Calculated properties

nickel sulphide (NiS) (F-43m) by r²SCAN → cell volume per atom 15.6 Å^3/atom [experiment: NiS (R3m): volume = 13.96 Å³/atom (diffraction)]
barium indium tantalate (Ba2InTaO6) (R-3m) by r²SCAN → cell volume per atom 14.4 Å^3/atom
LaOs2B2C (I4/mmm), no spin by r²SCAN → cell volume per atom 13.2 Å^3/atom
Ruddlesden-Popper Al2La2O7Sr by PBE → cell volume per atom 12.3 Å^3/atom
LiCaN (P42/mmc) by r²SCAN → cell volume per atom 15.3 Å^3/atom
BeCl4KLi (Ama2) by PBE → cell volume per atom 25.8 Å^3/atom
F13Fe4 (R-3m) by r2SCAN+U → cell volume per atom 13.6 Å^3/atom
O6P2Pb (P-1) by r2SCAN+rVV10 → cell volume per atom 14.6 Å^3/atom [experiment: O6P2Pb (P21/c): volume = 13.91 Å³/atom (diffraction)]
CsLiAu2Te2 (Cccm) by r²SCAN → cell volume per atom 32.6 Å^3/atom
Co2S3 (R-3c) by PBE → cell volume per atom 14.0 Å^3/atom
Tl3VO4 (P63mc) by r²SCAN → cell volume per atom 20.9 Å^3/atom
Br4CaKNa (Imma) by r2SCAN+rVV10 → cell volume per atom 35.0 Å^3/atom
CsCu3Se2 (R-3m) by r²SCAN → cell volume per atom 30.3 Å^3/atom
As2NiO6 (P-31m) by r2SCAN+rVV10 → cell volume per atom 9.6 Å^3/atom
BLiRu (Fddd) by r²SCAN → cell volume per atom 12.1 Å^3/atom
CaZn (Cmcm) by r2SCAN+rVV10 → cell volume per atom 25.8 Å^3/atom
TlOF (Imm2) by r²SCAN → cell volume per atom 13.6 Å^3/atom
perchlorate of potash (KClO4) (Fmm2) by PBE → cell volume per atom 18.6 Å^3/atom [experiment: KClO4 (Pnma): volume = 14.80 Å³/atom (120 K, diffraction)]
Co4Mn2SbSn (P4/mmm) by r²SCAN → cell volume per atom 13.2 Å^3/atom
Ce2FeSb4 (P-4m2) by r²SCAN → cell volume per atom 27.5 Å^3/atom
CsPPt2 (P4/nmm) by r²SCAN → cell volume per atom 26.0 Å^3/atom
B9Ga8N9Se8 (R-3m) by r2SCAN+rVV10 → cell volume per atom 16.5 Å^3/atom
La4SbSe3 (Pm-3m) by PBE → cell volume per atom 30.3 Å^3/atom
BaCd2P2 (Pnnm) by PBE → cell volume per atom 28.7 Å^3/atom